PET-OMat-S (machine-learned potential) predicts that KBC (space group P-6m2) has a shear modulus (Hill average) of 88.52 GPa, a Young's modulus (Hill average) of 211.5 GPa, an elastic constant C11 of 373.5 GPa, an elastic constant C12 of 70.32 GPa, an elastic constant C13 of -18.01 GPa and an elastic constant C33 of 261.2 GPa.
r²SCAN predicts that CsPbSb (space group P6_3mc, no. 186) has a density of 5.837 g/cm³, a mean distance to the nearest neighbour of 3.273 Å, a lattice constant a of 4.660 Å, a lattice constant c of 13.97 Å and a mean distance from the Cs site to its 7 nearest neighbours of 3.950 Å.
r2SCANh+SOC gives CdZn3Hg2S5Se (space group Cm) (+3.6% biaxial strain in the (001) plane) a volume of 24 Å³/atom.
GGA-PBEsol gives ordered CdS0.2Se0.2Te0.6 (space group R3m, no. 160) (uniaxial [0001] strain of -0.8%) a lowest optical phonon at the zone centre (negative if imaginary) of 20.50 cm⁻¹.
MACE-MPA-0 (machine-learned potential) predicts that CdSe (space group P4_2/mnm, no. 136) has a volume of 32 Å³/atom. As measured, CdSe (P63mc) has a volume of 28.05 Å³/atom (diffraction).
GGA-PBEsol predicts that ZnNi2Cu3 (space group P6/mmm) has a volume of 12 Å³/atom.
r²SCAN gives TaCo5 (space group Cmmm, no. 65) a net magnetic moment of 1.1 μB/atom.
r²SCAN predicts that ordered RbAuSe0.5Te0.25S0.25 (space group Imm2, no. 44) (4 GPa) has a calculated smallest direct gap of 2.495 eV.
r²SCAN gives TaCo2Ru (space group P4/mmm, no. 123) a density of 13.10 g/cm³, a mean distance to the nearest neighbour of 2.616 Å, a mean distance from Co to its 12 nearest neighbours of 2.617 Å and a mean distance from Ru to its 12 nearest neighbours of 2.617 Å.
GGA-PBEsol predicts that ordered ZnSn0.5Ge0.5P2 (space group I-4, no. 82) has a formation energy of -0.2 eV/atom.
PET-OMat-S (machine-learned potential) gives Ca2Cu3 (space group Immm, no. 71) a volume of 20 Å³/atom.
GGA-PBEsol gives Sc2CuAgSe4 (space group Cm, no. 8) a bulk modulus of 57 GPa.